Calculated properties

* Cs2ThCl6 in P-3m1: r2SCAN+rVV10 average volume per atom 33 Å³/atom [experimental value: volume = 33.68 Å³/atom (diffraction)]
* NiTl₂SiSe₄ in I4/mcm: r2SCAN+rVV10 ΔEf -0.5 eV per atom
* In₂Ca₅Sb₆ in Pbam: r2SCAN calculated electronic band gap 0.4 eV [experimental value: optical gap = 0.64 eV (Ca5Ga2As6 type, optical absorption)]
* ScYK₂O₄ in C2/m: r2SCAN high-frequency dielectric constant 3.48, lowest Γ-point optical vibrational wavenumber 115 cm⁻¹, highest phonon frequency at Γ with the non-analytical term correction 584 cm⁻¹, ω_min of the polar optical modes 166 cm⁻¹, birefringence Δn at zero frequency 1.96